Computed values

TaCoCu intermetallic (space group No. 74); r²SCAN+rVV10; mean density of states in a window of roughly ±0.2 eV centred on E$_F$: 1.150 states/eV per atom
ruthenium silicide RuSi$_2$ (space group No. 225), same cell size and shape as CoSi$_2$; DFT-PBE; mean density of states in a window of roughly ±0.2 eV centred on E$_F$: 0.606 states/eV per atom; Fermi-surface average of v$_F$: 6.407 10⁵ m/s
hafnium thallium aluminum arsenide HfTlAlAs$_2$ (space group No. 115); rSCAN; mean density of states in a window of roughly ±0.2 eV centred on E$_F$: 0.657 states/eV per atom
Li$_2$AgHF$_2$ (space group No. 164); PBE+D3(BJ) (remark: doubtful); mean density of states in a window of roughly ±0.2 eV centred on E$_F$: 0.059 states/eV per atom
Na$_6$CS (space group No. 187); WC; mean density of states in a window of roughly ±0.2 eV centred on E$_F$: 0.235 states/eV per atom
lead palladium telluride PbPd$_3$Te$_4$ (space group No. 47); DFT-PBE; mean density of states in a window of roughly ±0.2 eV centred on E$_F$: 0.442 states/eV per atom
RhCo intermetallic (space group No. 166); DFT-PBEsol; mean density of states in a window of roughly ±0.2 eV centred on E$_F$: 1.501 states/eV per atom; Fermi-surface average of v$_F$: 3.475 10⁵ m/s; degree of spin polarisation around E$_F$: -29.65 %; maximum local spin moment: 1.912 μB
lithium lanthanum zinc arsenide LiLaZnAs$_2$ (space group No. 47), at 5 GPa; DFT-PBEsol (remark: doubtful); mean density of states in a window of roughly ±0.2 eV centred on E$_F$: 0.298 states/eV per atom
AuBe5-type ZrNi$_5$ (space group No. 216), under biaxial strain of -1.2% in the (111) plane; DFT-PBE; mean density of states in a window of roughly ±0.2 eV centred on E$_F$: 1.150 states/eV per atom; degree of spin polarisation around E$_F$: -21.39 %; maximum local spin moment: 0.256 μB; elastic strain energy: 4.090 meV per atom; mean biaxial stress (tension positive): -4.199 GPa
copper bismuth selenide CuBiSe$_2$ (space group No. 166); DFT (LDA); mean density of states in a window of roughly ±0.2 eV centred on E$_F$: 0.148 states/eV per atom; Fermi-surface average of v$_F$: 5.472 10⁵ m/s
Si4Ge5C (space group R3m); DFT-PBE; mean density of states in a window of roughly ±0.2 eV centred on E$_F$: 0.054 states/eV per atom
Rh$_5$Ni$_3$ intermetallic (space group No. 35); DFT-PBE; mean density of states in a window of roughly ±0.2 eV centred on E$_F$: 1.730 states/eV per atom; degree of spin polarisation around E$_F$: -1.73 %; maximum local spin moment: 0.431 μB
BTaC$_2$ (space group No. 156); PW91; mean density of states in a window of roughly ±0.2 eV centred on E$_F$: 0.441 states/eV per atom
InGa$_2$SbBi$_2$ (space group No. 156), under biaxial strain of +0.75% in the (0001) plane; DFT-PBEsol; mean density of states in a window of roughly ±0.2 eV centred on E$_F$: 0.075 states/eV per atom; elastic strain energy: 0.969 meV per atom; mean biaxial stress (tension positive): 0.639 GPa
ZrTaGe2 (space group Pmm2); DFT (LDA); mean density of states in a window of roughly ±0.2 eV centred on E$_F$: 0.494 states/eV per atom
simple cubic antimony; DFT-PBE (remark: doubtful); mean density of states in a window of roughly ±0.2 eV centred on E$_F$: 0.517 states/eV per atom
CdI2-type iron(II) bromide (space group No. 164); DFT (LDA); mean density of states in a window of roughly ±0.2 eV centred on E$_F$: 1.033 states/eV per atom; Fermi-surface average of v$_F$: 1.074 10⁵ m/s; degree of spin polarisation around E$_F$: -100 %; maximum local spin moment: 3.439 μB [experiment: ordered moment = 4.2 μB (for Fe, 4.2 K)]
α-tin; LAK; mean density of states in a window of roughly ±0.2 eV centred on E$_F$: 0.035 states/eV per atom; polycrystalline shear modulus in the Voigt-Reuss-Hill approximation: 23.71 GPa; Hill-averaged Young's modulus: 58.19 GPa; elastic modulus C$_{11}$: 58.15 GPa; elastic modulus C$_{12}$: 24.24 GPa; elastic modulus C$_{44}$: 29.69 GPa [experiment: C11 = 69 GPa (cubic, single crystal), C12 = 29 GPa (diamond), C44 = 36.2 GPa (gray tin); Sn (I41/amd): Young's modulus = 50 GPa; Sn (β (tetragonal), I41/amd): shear modulus = 20.6 GPa]
LaGa$_2$ intermetallic (space group No. 191), same cell size and shape as YGa$_2$; revTPSS; mean density of states in a window of roughly ±0.2 eV centred on E$_F$: 0.626 states/eV per atom; Fermi-surface average of v$_F$: 4.301 10⁵ m/s
RuRhCo$_2$ intermetallic (space group No. 156), under biaxial strain of +1.5% in the (0001) plane; DFT-PBE; mean density of states in a window of roughly ±0.2 eV centred on E$_F$: 1.063 states/eV per atom; Fermi-surface average of v$_F$: 3.564 10⁵ m/s; degree of spin polarisation around E$_F$: -11.86 %; maximum local spin moment: 1.779 μB
rubidium potassium rhenium arsenide RbKRe$_4$As$_4$ (space group No. 12), under biaxial strain of +1.5% in the (010) plane; DFT-PBE; mean density of states in a window of roughly ±0.2 eV centred on E$_F$: 0.514 states/eV per atom
ordered NbS$_{1.5}$Se$_{0.5}$ (space group No. 6); DFT (LDA); mean density of states in a window of roughly ±0.2 eV centred on E$_F$: 0.828 states/eV per atom
SnTaS4 (space group P3m1); r²SCAN+D3(BJ); mean density of states in a window of roughly ±0.2 eV centred on E$_F$: 0.322 states/eV per atom
NiAl$_5$ intermetallic (space group No. 123); DFT-r2SCAN; mean density of states in a window of roughly ±0.2 eV centred on E$_F$: 0.360 states/eV per atom